Simulation summary

Within HSE06, Hf₄AgZnN₂ in P6̄m2 (remark: doubtful: the k-mesh, or the interpolation on it, may be too coarse) is found to have a density of states N(E) averaged over approximately E_F ± 0.2 eV of 0.298 states/eV per atom.

cubic calcium difluoride (+2% [110] uniaxial strain) was studied in r2SCAN+D4, where its lowest zone-center optical phonon frequency (negative if imaginary) equals 245.4 cm^-1, its average electronic part of the relative permittivity equals 2.190 and its directionally averaged long-wavelength refractive index equals 1.480. In the lab, unstrained CaF2 (fluorite, Fm-3m) shows an electronic permittivity of 2.05 (300 K, FT-IR reflectivity and transmittance with Lorentz fit) and a refractive index of 1.43 (at 1000 nm).

In₄NPAs₂ in R3m (-2% [11̄00] uniaxial strain) was studied in PBEsol, where its mean atomic volume equals 24 Å3/atom.

Within r2SCAN, Ca₂PdNiZn in Imm2 (biaxially strained by +1.5% in the (001) plane) is found to have a mean atomic volume of 20 Å3/atom.

Within BEEF-vdW, 1T-niobium(IV) telluride is found to have a mean atomic volume of 28 Å3/atom. As measured, NbTe2 (C2/m) has a volume of 26.20 Å³/atom (diffraction).

Within r2SCAN+SOC, TaRuN2 in Pmm2 is found to have a mean atomic volume of 11 Å3/atom.

Within r2SCAN-L, TiZr₂Si₂ in P4/mbm (with the lattice vectors of TiTa₂Si₂) is found to have a density of states N(E) averaged over approximately E_F ± 0.2 eV of 0.880 states/eV per atom.

EuLiSF in P4/nmm was studied in PBEsol, where its calculated density equals 5.321 g/cm³, its average nearest-neighbour interatomic distance equals 2.435 Å, its cell length a equals 3.881 Å, its c lattice constant equals 8.703 Å and its average distance from the Li site to its 8 nearest neighbors equals 2.585 Å.

Within LDA, CrB-type titanium monoboride is found to have a mean atomic volume of 10 Å3/atom. Measurements on TiB (Pnma) find a volume of 10.67 Å³/atom (diffraction).

Within SevenNet-l3i5+D3(BJ) (machine-learned potential), Cd2Sn2As2BiSb in C2 (at 2 GPa) (remark: doubtful: it relaxed to a cell whose proportions differ from the given one's by over 8%) is found to have a lowest zone-center optical phonon frequency (negative if imaginary) of 23.64 cm^-1.

AgAl in P213 was studied in r2SCAN, where its lowest zone-center optical phonon frequency (negative if imaginary) equals 58.25 cm^-1.

Within r2SCAN, Ga₃AlP₃N in Pmm2 is found to have a calculated density of 4.072 g/cm³, an average nearest-neighbour interatomic distance of 2.166 Å, a cell length a of 3.655 Å, a b-axis length of 7.429 Å, a c lattice constant of 5.152 Å and an average distance from P to its 4 nearest neighbors of 2.335 Å.

CsRbTe in F4̄3m was studied in PBEsol, where its VRH shear modulus G equals 4.71 GPa, its Hill Young's modulus E_H equals 12.49 GPa, its elastic stiffness coefficient c11 equals 19.35 GPa, its elastic stiffness coefficient c12 equals 8.28 GPa and its elastic stiffness coefficient c44 equals 4.23 GPa.

Within WC, SrAg₂Zn₂ in I4/mmm is found to have a density of states N(E) averaged over approximately E_F ± 0.2 eV of 0.441 states/eV per atom.

Within r2SCAN, CdSiF6 in Fm-3m is found to have an effective mass of electrons of 0.57 m0.

CuAlCOCl₄ in P1̄ (+0.5% [100] uniaxial strain) was studied in rVV10, where its lowest zone-center optical phonon frequency (negative if imaginary) equals 30.21 cm^-1.

CdGaAsSe in R3m was studied in LDA (remark: without LO-TO splitting), where its top zone-centre optical mode equals 254 cm^-1.

Within r2SCAN, NbFeNiSi₂ in I4̄m2 is found to have an E_f of -0.4 eV atom⁻¹.

Ba₃BeN₂Se in P4/mmm was studied in r2SCAN, where its orientationally averaged effective hole mass (harmonic average) equals 0.814 m0.

MgCd₄O₅ in I4̄ (-1.5% [001] uniaxial strain) was studied in PBEsol0+SOC, where its mean atomic volume equals 15 Å3/atom.

Within r2SCAN, Zn₅S₄Te in R3m (remark: without LO-TO splitting) is found to have a top zone-centre optical mode of 339 cm^-1.

Within HISS+SOC, CsH₂As in C2 is found to have a calculated smallest direct gap of 2.918 eV.

Within HISS+SOC, MgHg₄Se₄Te in I4̄m2 (biaxially strained by +3.6% in the (001) plane) is found to have a calculated energy gap of 0.4 eV.

TiW₂Al₂ in P4/mbm was studied in SCAN, where its mean atomic volume equals 15 Å3/atom.